Calculations on orthorhombic Y2Au2Zn in Cmmm, No. 65 with GGA-PBEsol yield a formation energy of -0.67 eV per atom.
Calculations on θ-MnN in I4/mmm (+1.5% uniaxial strain along [110]) with HSE yield a density of states within about 0.4 eV of the Fermi level of 0.205 states/eV per atom, a largest spin moment on one atom of 3.740 μB, an energy relative to the unstrained cell of 1.818 meV/atom and a uniaxial stress, positive in tension of 3.565 GPa. Experimentally, unstrained MnN (theta-MnN, tetragonally distorted NaCl type, I4/mmm) has an ordered moment of 3.3 μB (for Mn, 300 K, neutron powder diffraction).